We ran optB88-vdW on Tb3Fe5O12 garnet and found that its elastic constant C33 is 251 GPa, its elastic constant C44 is 68.2 GPa and its elastic constant C66 is 68.2 GPa.

When BaMnF4 (barium manganese fluoride) (Cmc21, #36) is calculated with DFT-PBE, the elastic constant C33 is 67.9 GPa, the elastic constant C44 is 15.7 GPa and the elastic constant C66 is 19.2 GPa.

When AlTi2N MAX phase is calculated with hybrid DFT (HSE06), the elastic constant C33 is 319 GPa, the elastic constant C44 is 141 GPa and the elastic constant C66 is 143 GPa.

We ran DFT (LDA) on matlockite-type lead fluorobromide and found that its elastic constant C33 is 61.2 GPa, its elastic constant C44 is 23.7 GPa and its elastic constant C66 is 35.9 GPa.

When cubic perovskite europium titanate is calculated with B3LYP, the elastic constant C33 is 333 GPa, the elastic constant C44 is 114 GPa and the elastic constant C66 is 114 GPa. In the lab, it shows a C44 of 116.3 GPa (cubic perovskite, single crystal, 288 K, resonant ultrasound spectroscopy).

We ran BLYP on chalcopyrite zinc tin arsenide (I-42d, #122) and found that its elastic constant C33 is 70.9 GPa, its elastic constant C44 is 36.4 GPa and its elastic constant C66 is 36.3 GPa.

We ran revPBE on YBCO (Ba2YCu3O7) and found that its elastic constant C33 is 105 GPa, its elastic constant C44 is 43.8 GPa and its elastic constant C66 is 76.3 GPa.

We ran DFT-PBEsol on alpha-gadolinium and found that its elastic constant C33 is 75.7 GPa, its elastic constant C44 is 20.7 GPa and its elastic constant C66 is 24.6 GPa. In the lab, it shows a C33 of 71.55 GPa (295 K, measured values compiled by Hearmon) and a C44 of 20.77 GPa (quoted from Palmer).